DFT results

- monoclinic IrSiTe in P2_1/c: r²SCANh volume per atom 19 Å3/atom
- LuV6S8 in P-3m1: DFT (r2SCAN) modulus of elasticity in shear 61 GPa, tensile modulus 149 GPa
- cubic MgAl2O4 in P2_13: DFT (r2SCAN) volume per atom 9 Å3/atom; vs experiment: MgAl2O4 (Fd-3m): volume = 9.42 Å³/atom (diffraction)
- orthorhombic CuTiRuO6 in Cmmm, (010) surface, slab: large: DFT (r2SCAN) ΔE_F* (r2SCAN) 1.75 eV
- tetragonal Ti2TcFe in P4/mmm, nonmagnetic calculation: DFT (r2SCAN) volume per atom 14 Å3/atom
- InMo3O6 in P1: DFT (r2SCAN) ρ_calc 5.46 g/cc, cohesive energy 5.38 eV per atom
- orthorhombic SbC2N2F5 in Cmcm, (100) surface: r²SCAN+rVV10 E_surf 0.2 J m-2
- hexagonal CsNa3C24 in P-6m2: DFT (r2SCAN) ρ_calc 2.08 g/cc, decomposition energy (negative if stable) 43 meV/atom, cohesive energy 6.65 eV per atom, DOS at E_F 0.18 per eV per atom
- Cs2Rh2PtGe3 in Cmcm: DFT-PBEsol magnetic moment 0.0 Bohr magnetons per atom
- tetragonal Sn(PO4)F in P4/n: hybrid DFT (HSE06) computed bandgap 5.1 eV
- triclinic GdGa18B5N24 in P1: HSEsol (remark: the magnetic order is undecided) magnetic moment 0.1 Bohr magnetons per atom
- calcium ferrite-type CaAl2O4 in Pnma, ion: O, by: vacancy, directions: 3: r²SCAN (on a learned potential's structures, which DFT didn't relax again where its forces were small, with any size correction from that potential's own relaxations) migration barrier E_m for 3D O diffusion by the vacancy mechanism 1.43 eV